DFT results

[PBE] B3 AlSb, -3% biaxial strain in the (001) plane: mean atomic volume = 29.5 Å3/atom [lab value: unstrained AlSb (F-43m): volume = 28.86 Å³/atom (diffraction)]
[PBEsol] TaScO4 [Cmmm], -2% biaxial strain in the (100) plane: theoretical band gap = 2.48 eV
[rigid-ion Morse (force field)] Sn2SiGeO8 [Immm]: mean atomic volume = 10.4 Å3/atom
[r2SCAN] HfSe3, freestanding sheet: conduction band minimum below the vacuum level = 4.75 eV